{"formula": "SiGe", "sg": "I2_13", "case": "lattice parameters set to SiSn values", "xc": "HSE", "calculated band gap [eV]": 0.00, "measured": "Si0.5Ge0.5 (alloy, amorphous): optical gap = 1.45 eV (film, hydrogenated a-Si,Ge:H, about 50 at.% Ge, glow discharge, Tauc plot)"}
{"formula": "Sc2TeSe", "sg": "P-6m2", "xc": "DFT-LDA", "calculated band gap [eV]": 0.00}
{"formula": "RbScHgBr6", "sg": "P312", "xc": "HSE", "calculated band gap [eV]": 3.21}
{"formula": "InGa4AsBi4", "sg": "R3m", "case": "on the lattice of InGa4AsSb4", "xc": "GGA-PBEsol", "calculated band gap [eV]": 0.00}
{"formula": "K2AsBr5", "sg": "C2", "xc": "r²SCAN", "calculated band gap [eV]": 2.33}
{"formula": "stannite-type copper zinc germanium sulfide", "case": "uniaxial [001] strain of +2.4%", "xc": "HISS", "calculated band gap [eV]": 2.38, "measured": "unstrained Cu2ZnGeS4 (stannite, I-42m): band gap = 2.25 eV (300 K, direct)"}
{"formula": "alpha-cristobalite SiO2", "sg": "P41212", "case": "+1% biaxial strain in the (001) plane, other dimensions held", "xc": "GW (G0W0@HSE06)", "calculated band gap [eV]": 9.10, "measured": "unstrained SiO2 (quartz, P3121): band gap = 9.0 eV (approximate)"}
{"formula": "Tl2SnPbSe3", "sg": "Cm", "case": "lattice parameters set to Tl2SnPbS3 values", "xc": "HSE", "remark": "doubtful", "calculated band gap [eV]": 0.36}
{"formula": "MgSc2GeO6", "sg": "P-3m1", "case": "(0001) plane strained biaxially by +0.8%", "xc": "HSE", "calculated band gap [eV]": 0.74}
{"formula": "Na3TaSe4", "sg": "I-42m", "xc": "HSE", "calculated band gap [eV]": 3.13}
{"formula": "arsenic triselenide (As2Se3)", "sg": "R-3m", "case": "(0001) plane strained biaxially by +3.6%, remaining dimensions unchanged", "xc": "PBEsol+D3", "remark": "doubtful: the gap is so narrow that the bands may be crossed or inverted", "calculated band gap [eV]": 0.11, "measured": "unstrained As2Se3 (amorphous): optical gap = 1.73 eV (300 K, bulk glass)"}
{"formula": "wurtzite magnesium selenide", "case": "(10-10) plane strained biaxially by -1.2%", "xc": "DFT-LDA", "calculated band gap [eV]": 2.41, "measured": "unstrained MgSe (zincblende, F-43m): band gap = 4.0 eV"}
{"formula": "Ag2B2Te3Se", "sg": "C2", "xc": "HSE", "calculated band gap [eV]": 1.82}
{"formula": "CuAuZnSiSe4", "sg": "I-4", "xc": "BEEF-vdW", "calculated band gap [eV]": 0.24}
{"formula": "Ta3Nb3As3Sb2P", "sg": "C2", "case": "under an applied pressure of 2 GPa", "xc": "HISS", "calculated band gap [eV]": 0.00}
{"formula": "LiNbRhIn", "sg": "F-43m", "xc": "MS-B86bl", "calculated band gap [eV]": 0.70}
{"formula": "Cd3HgS4", "sg": "Cmmm", "xc": "r2SCANh+SOC", "remark": "doubtful", "calculated band gap [eV]": 0.86}
{"formula": "CsAuMgTe2", "sg": "Cmme", "case": "(010) plane strained biaxially by -3%", "xc": "RS-DDH", "calculated band gap [eV]": 3.25}
{"formula": "SrAg2S2", "sg": "I4_1/amd", "case": "uniaxial [110] strain of -1%", "xc": "M11-L", "calculated band gap [eV]": 2.38}
{"formula": "Ir3Au", "sg": "R-3m", "xc": "TASK", "calculated band gap [eV]": 0.00}
{"formula": "Sr2GeSe3", "sg": "P-3m1", "xc": "r2SCAN0", "calculated band gap [eV]": 2.91}
{"formula": "tantalum pentoxide (Ta2O5)", "sg": "Pmmn", "xc": "DFT-LDA", "calculated band gap [eV]": 2.16, "measured": "Ta2O5 (phase not stated): band gap = 4.0 eV (approximate)"}
{"formula": "zirconium disulfide (ZrS2)", "sg": "P6_3mc", "case": "uniaxial [11-20] strain of +3%", "xc": "HSE06+D3", "calculated band gap [eV]": 1.91, "measured": "unstrained ZrS2 (1T octahedral layered, P-3m1): band gap = 1.68 eV"}
{"formula": "Al2S2Se", "sg": "I4_1md", "xc": "GGA-PBEsol", "calculated band gap [eV]": 2.71}
{"formula": "ZrTiCo2Cu2In2", "sg": "P-4m2", "case": "(110) plane strained biaxially by -1.6%", "xc": "GGA-PBEsol", "calculated band gap [eV]": 0.00}
{"formula": "ScHf2N", "sg": "Cmmm", "xc": "HSE", "calculated band gap [eV]": 0.00}
{"formula": "IrNi5", "sg": "Cmmm", "case": "(010) plane strained biaxially by -1.5%", "xc": "BEEF-vdW", "calculated band gap [eV]": 0.00}
{"formula": "Ti5Zn", "sg": "P4/mmm", "xc": "HSE", "calculated band gap [eV]": 0.00}
{"formula": "BaIr2O6", "sg": "P-31m", "xc": "LAK", "calculated band gap [eV]": 0.00}
{"formula": "antiperovskite Ni3ZnC", "case": "(001) plane strained biaxially by +0.8%", "xc": "optB88-vdW", "calculated band gap [eV]": 0.00}
{"formula": "Li2Hg2PSb", "sg": "R3m", "case": "uniaxial [1-100] strain of -1.5%", "xc": "r²SCAN", "calculated band gap [eV]": 0.00}
{"formula": "Ba2NF", "sg": "R-3m", "case": "at 8 GPa", "xc": "evGW0@r2SCAN", "calculated band gap [eV]": 1.63}